First-principles data

formula	space group	system	theory	remark	result	expt.
W3MoS2Te6	#6	at 1 GPa	vdW-DF-cx	-	mean atomic volume 23.1 Å³ per atom	-
BAlAsSb	#160	-	PET-OMAD-S (machine-learned potential)	-	mean atomic volume 20.5 Å³ per atom	-
BaRhAgAs2	#119	(001) in-plane biaxial strain of +3%, no out-of-plane cell relaxation	PBE	-	avg. NN distance rNN 2.810 Å; shortest As nearest-neighbour distance 2.605 Å; distance from arsenic to the furthest atom in its first coordination sphere 2.605 Å	-
Sr2RuSnO6	#87	at 5 GPa	optB88-vdW	-	density of electronic states g(E) within roughly 0.2 eV on either side of the Fermi level 0.507 states/eV per atom; spin polarization near EF -99.67 %; largest local magnetic moment (spin contribution) 1.372 Bohr magnetons	-
Heusler FeCo2Ge	-	at 10 GPa	r2SCAN	doubtful	density of electronic states g(E) within roughly 0.2 eV on either side of the Fermi level 0.163 states/eV per atom; spin polarization near EF 80.24 %	-
NaTiNBr	#160	-	MACE-MPA-0 (machine-learned potential)	-	mean atomic volume 16.7 Å³ per atom	-
LaGaO3	#74	uniaxial [001] strain of +1.5%, laterally clamped	HSE06	-	calculated lowest direct band-gap energy E_dir 4.808 eV	unstrained LaGaO3 (Pnma): band gap = 4.4 eV
B2NP	P-4m2	Pm order with 67% unlike pairs	HSEsol	doubtful: it includes the strain energy of another functional's geometry	energy difference ΔE with respect to the R3m ordered configuration -28.58 meV/atom	-
Mo3SnS8	#25	(010) biaxial strain, ε = -1.2%	PBE+D3(BJ)	-	calculated band gap 0.00 eV	-
InAlS3	#194	uniaxial strain ∥ [11-20]: +0.5%	HSE06@PBE	-	calculated band gap 2.16 eV	-
Al3Mn	#221	-	PBEsol	-	bulk elastic modulus 117 GPa	-
MoCo	#166	-	EAM (force field)	not the ground state	mean atomic volume 14.0 Å³ per atom	-
Pb3BrI5	#156	-	r2SCAN+rVV10	-	direction-averaged hole mass mh (harmonic mean) 1.390 m₀; Voigt–Reuss–Hill shear modulus 6.64 GPa; VRH-averaged elastic modulus E 17.30 GPa; C11 26.55 GPa; C12 10.98 GPa	-
TaCo2Ni	Pmm2	-	PET-OMat-S (machine-learned potential)	-	formation energy -0.08 eV atom⁻¹	-
MnCoNi6	#123	uniaxial strain ∥ [001]: +1.5%	MEAM (force field)	-	mean atomic volume 11.2 Å³ per atom	-
HfTaMoC3	C2/m	-	LDA	doubtful: it includes the strain energy of another functional's geometry	formation energy -0.55 eV atom⁻¹	-
GeO2	I41/amd	-	PBE	without LO-TO splitting	ω_max(Γ) 761 cm-1	GeO2 (rutile, P42/mnm): highest zone-centre phonon = 870 cm⁻¹ (single crystal, B2g, Raman)
Hf3TiVN5	#44	-	PBE	doubtful	distance from hafnium to the furthest atom in its first coordination sphere 2.265 Å	-
InGaPAs	#5	I212121 ordering	HSE06@PBE	-	calculated band gap 0.88 eV	-
WMoZn12	#166	(0001) biaxial strain, ε = -3%	PBE	-	unit-cell parameter a 5.277 Å; unit-cell edge length c 27.09 Å; theoretical density 8.118 g/cm^3; avg. NN distance rNN 2.637 Å; shortest Mo nearest-neighbour distance 2.638 Å; distance from molybdenum to the furthest atom in its first coordination sphere 2.721 Å	-
Mn3Ni	#221	-	PBEsol	doubtful	theoretical density 9.049 g/cm^3; avg. NN distance rNN 2.439 Å; unit-cell parameter a 3.449 Å; mean bond length between the Mn site and its 12 nearest neighbours 2.439 Å	-
W2SSe3	#31	(001) biaxial strain, ε = -1.5%	PBE+D3(BJ)	doubtful	direction-averaged optical dielectric constant 12.73; polarization-averaged long-wavelength refractive index 3.568	-
Li2SbNbO6	#146	-	HSE06	-	calculated lowest direct band-gap energy E_dir 4.467 eV	-
Zn2SSe	#123	-	PBEsol	doubtful	mean magnitude of the group velocity on the Fermi surface 3.831 10⁵ m/s	-